1. Ge1 In1 Sb1 Se4 [I-4m2, #119]: PET-OMat-S (machine-learned potential) (remark: without LO-TO splitting) maximum zone-center phonon frequency (no LO-TO splitting) 145 1/cm
2. BeCl2 [Ibam], on the lattice of BeBr2: MACE-MPA-0+D3(BJ) (machine-learned potential) (remark: without LO-TO splitting) maximum zone-center phonon frequency (no LO-TO splitting) 678 1/cm
3. Bi2 O6 Sn1 Zn1 [R3, #146]: PBEsol (remark: without LO-TO splitting) maximum zone-center phonon frequency (no LO-TO splitting) 608 1/cm
4. Mo1 Se1 Te1 [P-3m1, #164], (0001) in-plane biaxial strain of +1%: PBE+D3(BJ) (remark: without LO-TO splitting) maximum zone-center phonon frequency (no LO-TO splitting) 320 1/cm
5. Ca6 Cl6 P1 Sb1 [P4/mmm, #123]: PBE (remark: without LO-TO splitting) maximum zone-center phonon frequency (no LO-TO splitting) 307 1/cm
6. ZrPtGe [F-43m]: PET-OMat-S (machine-learned potential) (remark: without LO-TO splitting) maximum zone-center phonon frequency (no LO-TO splitting) 201 1/cm
7. Ge1 S4 Sb2 [I-4m2, #119]: SevenNet-l3i5 (machine-learned potential) (remark: without LO-TO splitting) maximum zone-center phonon frequency (no LO-TO splitting) 217 1/cm
8. Ge1 Mg2 O6 Ti1 [R3, #146]: rigid-ion Morse (force field) (remark: without LO-TO splitting) maximum zone-center phonon frequency (no LO-TO splitting) 818 1/cm
9. Ag3 Ni1 [P4/mmm, #123], [110] axis strained uniaxially by -0.5%: MACE-MPA-0 (machine-learned potential) (remark: without LO-TO splitting) maximum zone-center phonon frequency (no LO-TO splitting) 178 1/cm
10. N2 S1 Ti2 [Cmc21, #36]: SevenNet-l3i5+D3(BJ) (machine-learned potential) (remark: without LO-TO splitting) maximum zone-center phonon frequency (no LO-TO splitting) 730 1/cm
11. Lu1 Ni2 Si2 [I4/mmm, #139]: PET-MAD-S 1.6 (machine-learned potential) (remark: without LO-TO splitting) maximum zone-center phonon frequency (no LO-TO splitting) 393 1/cm
12. wurtzite cadmium(II) telluride [P63mc, #186], (0001) in-plane biaxial strain of -1%: PBE (remark: without LO-TO splitting) maximum zone-center phonon frequency (no LO-TO splitting) 135 1/cm; vs observed: unstrained CdTe (F-43m): highest zone-centre phonon 141 cm⁻¹ (Raman scattering)
13. 1T-HfSe2 [P-3m1], -4.5% biaxial strain in the (0001) plane, other dimensions held: PBE+D3(BJ) (remark: without LO-TO splitting) maximum zone-center phonon frequency (no LO-TO splitting) 239 1/cm
14. Ga2TeSe [P-6m2]: PBE+D3(BJ) (remark: without LO-TO splitting) maximum zone-center phonon frequency (no LO-TO splitting) 294 1/cm
15. dicesium tin hexaiodide double perovskite, (110) in-plane biaxial strain of -0.5%: PBE (remark: without LO-TO splitting) maximum zone-center phonon frequency (no LO-TO splitting) 151 1/cm
16. dilithium chromate [Cmcm, #63]: PET-OMAD-S (machine-learned potential) (remark: without LO-TO splitting) maximum zone-center phonon frequency (no LO-TO splitting) 953 1/cm